Ba4Y2Cu6NiO15 (Cmmm, orthorhombic) was studied in r2SCAN, where its enthalpy of formation equals -1.99 eV per atom. Ag2ZnGeTeS3 (Cm, monoclinic) was studied in r²SCAN+rVV10, where its enthalpy of formation equals -0.35 eV per atom. Ta2Cr (I4/mmm) was studied in r²SCAN+rVV10, where its enthalpy of formation equals 0.06 eV per atom. Within r²SCAN+rVV10, PbSc3Te2 (Immm, orthorhombic) is found to have an enthalpy of formation of -1.09 eV per atom. Within r²SCAN+D4, tetradymite-type Sb2Te2Se is found to have an enthalpy of formation of -0.18 eV per atom. YGa3Al8P12 (P1, triclinic) was studied in B3LYP, where its enthalpy of formation equals -0.86 eV per atom. Within r2SCAN, PtZr32Te31 (Cm, monoclinic) (nonmagnetic calculation) is found to have an enthalpy of formation of -0.99 eV per atom. Within r2SCAN, La2In3Sn3 (Pmmm, orthorhombic) is found to have an enthalpy of formation of -0.60 eV per atom. Within r2SCAN, Y3Cu11 (Immm) is found to have an enthalpy of formation of -0.18 eV per atom. Within r2SCAN, L12 Mn3Ge (Pm-3m, cubic) is found to have an enthalpy of formation of -0.13 eV per atom. Ba2IrO4 (I4/mmm, tetragonal) was studied in PBEsol, where its enthalpy of formation equals -2.00 eV per atom. Within r2SCAN, BaAg2In2 (Pnma, orthorhombic) is found to have an enthalpy of formation of -0.36 eV per atom. Hf3SnO8 (P-1, triclinic) was studied in HSEsol, where its enthalpy of formation equals -3.21 eV per atom. Pd16AuSe31 (P1) was studied in r2SCAN, where its enthalpy of formation equals -0.29 eV per atom. Within PBEsol, In2GeTe (I-42d, tetragonal) is found to have an enthalpy of formation of -0.10 eV per atom. Within r2SCAN, Sc5MgCo4 (P4/mmm, tetragonal) is found to have an enthalpy of formation of -0.27 eV per atom. Within r2SCAN, ScAl7V24O72 (P-1, triclinic) is found to have an enthalpy of formation of -2.66 eV per atom. K2HfO3 (P6_3/mcm, hexagonal) was studied in r²SCAN+rVV10, where its enthalpy of formation equals -2.78 eV per atom. Within r²SCAN+rVV10, Ca6Al2O (C2/m, monoclinic) is found to have an enthalpy of formation of -0.83 eV per atom. Within r2SCAN, CsNdO2 (P6_3/mmc, hexagonal) is found to have an enthalpy of formation of -2.77 eV per atom. Sc6Al2O (Fm-3m) was studied in r2SCAN, where its enthalpy of formation equals -0.96 eV per atom. Gd3CuO6 (Ia-3) was studied in r²SCAN+rVV10, where its enthalpy of formation equals -2.83 eV per atom. Within r²SCANh, In2MoO6 (P4_2/mnm, tetragonal) is found to have an enthalpy of formation of -1.88 eV per atom. Within r2SCAN, Fe12GaSi3 (R-3m, rhombohedral) is found to have an enthalpy of formation of -0.16 eV per atom. In experiments on As2Se3 (P21/c), the formation enthalpy is -85.9 kJ/mol (at 298 K, by fluorine combustion calorimetry). Within r²SCAN+rVV10, monoclinic As2Se3 (P21/c) is found to have an enthalpy of formation of -0.14 eV per atom. Rh6Pd5 (P-1, triclinic) was studied in r2SCAN, where its enthalpy of formation equals 0.09 eV per atom. Within r2SCAN, Fe2TiGa (Fm-3m) is found to have an enthalpy of formation of -0.19 eV per atom. Within r2SCAN, Cd2Sn2As3N (C2, monoclinic) is found to have an enthalpy of formation of -0.05 eV per atom. Within r2SCAN, Na6UMo4O18 (P-1, triclinic) is found to have an enthalpy of formation of -2.36 eV per atom. Within optB86b-vdW, Ta2Mo3 (I4/mmm) is found to have an enthalpy of formation of -0.19 eV per atom. PbZrO4 (Cmmm) was studied in r²SCAN+rVV10, where its enthalpy of formation equals -2.37 eV per atom. Al32H (P-43m, cubic) (nonmagnetic calculation) was studied in r2SCAN, where its enthalpy of formation equals 0.03 eV per atom.